When a two-dimensional structure of NiMn2O8 (space group P-3) (3-layer) is calculated with r2SCAN+rVV10, the max. atomic spin moment ms is 1.492 μB.
When a (001) slab of Nb2FeO6 (space group C2/m) (film 11.9 angstroms in thickness) is calculated with LDA+U, the max. atomic spin moment ms is 3.686 μB.
We ran r2SCAN+rVV10 on PtNi3O6 (space group R3) and found that its max. atomic spin moment ms is 1.604 μB.
When RhLa2CaS2O4 (space group P-1) is calculated with HSE06, the max. atomic spin moment ms is 0.659 μB.
We ran r2SCAN+D3(BJ)-ATM on Br substituting for O (1-fold site) in BaTiV2O8 (space group P-3m1) (1 in 24) (remark: doubtful: the run may have ended in a false, metastable or unconverged electronic or spin state) and found that its max. atomic spin moment ms is 0.507 μB.
When a (100) slab of CrInO3 (space group Pnma) (film 10.7 angstroms in thickness) is calculated with vdW-DF2 (remark: not the ground state), the max. atomic spin moment ms is 2.752 μB.
We ran AM05 on In2NiGeO6 (space group R3) and found that its max. atomic spin moment ms is 1.541 μB.
When substitutional cadmium on the antimony site in Sr2SbSnP (space group P-1) (site fraction 1/6) is calculated with r2SCAN+rVV10 (remark: doubtful: the result may have an error that comes from the set-up or the analysis), the max. atomic spin moment ms is 0.108 μB.
We ran PBEsol on a (001) slab of ScNdO3 (space group Pnma) (film 11.1 angstroms in thickness) and found that its max. atomic spin moment ms is 2.891 μB.
When substitutional iron on the titanium site (site 1 of 2) in ordered Hf0.5Ti2.5NbN4 (space group I4/mmm) (doped with 10% iron) is calculated with HSE12s, the max. atomic spin moment ms is 3.542 μB.
We ran r2SCAN+D3(BJ) on AlRuCa2O6 (space group Fm-3m) (remark: not the ground state) and found that its max. atomic spin moment ms is 1.705 μB.
When monoclinic wolframite-type WCuO4 is calculated with r2SCAN (remark: not the ground state), the max. atomic spin moment ms is 0.707 μB. In the lab, WCuO4 (P-1) shows an ordered moment of 0.67 μB (for Cu).